Simulation summary

At the DFT (PBE) level, the tantalum niobium vanadium oxide TaNbV2O10 in Pm, #6 (under an applied pressure of 5 GPa) shows an atomic volume of 13.6 Å³/atom.
At the DFT (PBEsol) level, the lanthanum yttrium tantalum oxide La2YTaO7 in Cmmm, #65 shows an atomic volume of 14.4 Å³/atom.
As measured, Ag (Fm-3m) has a volume of 17.05 Å³/atom (293 K, diffraction). At the WC level, Ag shows an atomic volume of 16.8 Å³/atom.
According to AM05, the lutetium yttrium oxide LuYO3 in P3m1, #156 has an atomic volume of 12.8 Å³/atom.
At the DFT (PBEsol) level, the lithium iron hafnium oxide LiFeHf2O6 in Pmm2, #25 (under an applied pressure of 8 GPa) shows an atomic volume of 11.3 Å³/atom.
At the PET-OMat-S (machine-learned potential) level, PbHg3Se2Te2 in R3m shows an atomic volume of 28.2 Å³/atom.
According to DFT (PBEsol), Th2N2BrCl in P21/m (+3% biaxial strain in the (001) plane) has an atomic volume of 20.5 Å³/atom.
At the DFT (PBEsol) level, the tin lead germanide SnPbGe2 in Pmn2_1, #31 (-3% biaxial strain parallel to (001)) shows an atomic volume of 29.3 Å³/atom.